Fe2Mn3 [R-3m] was studied in r2SCAN, where its volume equals 14 Å³ per atom.
LiCu2O2 [Pnma] was studied in r2SCAN, where its volume equals 10 Å³ per atom.
Zn3Y2 [Cmcm] was studied in PBEsol, where its volume equals 21 Å³ per atom.
InAgMg2 [Fm-3m] was studied in r2SCAN, where its volume equals 20 Å³ per atom.
HfSc3Si8 [Pmm2] was studied in r2SCAN, where its volume equals 17 Å³ per atom.
IrCrO4 [Cmmm] was studied in r2SCAN, where its volume equals 10 Å³ per atom.
Within r2SCAN+rVV10, Bi2SeS2 [Pnma] is found to have a volume of 26 Å³ per atom.
Zn2Pt2Ba3As4 [C2/m] was studied in r2SCAN, where its volume equals 24 Å³ per atom.
Within r2SCAN, AlZr2Si2 [P4/mbm] is found to have a volume of 17 Å³ per atom.
TaMnCu6S8 [F-43m] was studied in r2SCAN, where its volume equals 20 Å³ per atom.
AlCu2S3 [Cc] was studied in r2SCAN, where its volume equals 18 Å³ per atom.
Within r2SCAN, Rb2BaC2O6 [R-3m] is found to have a volume of 17 Å³ per atom.
ordered TbGe0.5Si0.5 [Amm2] was studied in r2SCAN, where its volume equals 22 Å³ per atom.
Within r2SCANh, ordered In0.25Ga0.75N [Cm] is found to have a volume of 12 Å³ per atom.
Within r2SCAN, Sc5SbSe4 [C2/m] is found to have a volume of 21 Å³ per atom.
Within r2SCAN, Ac3Cu2Ge4 [C2/m] is found to have a volume of 24 Å³ per atom.
IrHo6O12 [R-3] was studied in r2SCAN, where its volume equals 13 Å³ per atom.
MgSn2O5 [Cmcm] was studied in HSE06, where its volume equals 13 Å³ per atom.
Hg2CuSe3 [Cc] was studied in r2SCAN, where its volume equals 26 Å³ per atom.
Within HSE06, Na4Sr2SiAs4 [Cc] is found to have a volume of 27 Å³ per atom.
ordered Bi2Se1.5S1.5 [Pmc21] was studied in r2SCAN+rVV10, where its volume equals 27 Å³ per atom.
Within HSE06, NbKOI4 [C2] is found to have a volume of 38 Å³ per atom.
In experiments on CaGaO4B (Ccc2), the volume is 13.38 Å³/atom (diffraction). Within r2SCAN, CaGaO4B [Ccc2] is found to have a volume of 13 Å³ per atom.
Sr2ZnSi2O7 [P-421m] was studied in r2SCAN, where its volume equals 14 Å³ per atom.